compound	symmetry	measured	theory	volume [Å³ per atom]
ordered CoGa0.2Al0.8	P4/mmm, #123	-	r2SCAN	11
TaNbAuC	R3m, #160	-	r2SCAN	15
Ca5Ag2Au	I4/mcm	-	r2SCAN	29
AgTaF6	R-3, #148	AgTaF6 (P42/mcm): volume = 14.98 Å³/atom (diffraction)	r2SCAN	16
Pt5Cu7	C222, #21	-	r2SCAN	13
CsAgCdTe2	I-4m2, #119	-	r2SCAN+rVV10	33
Zn5Ga3	Cmmm, #65	-	r2SCAN	15
CdS	Pmmn	CdS (F-43m): volume = 24.81 Å³/atom (diffraction)	r2SCAN+rVV10	27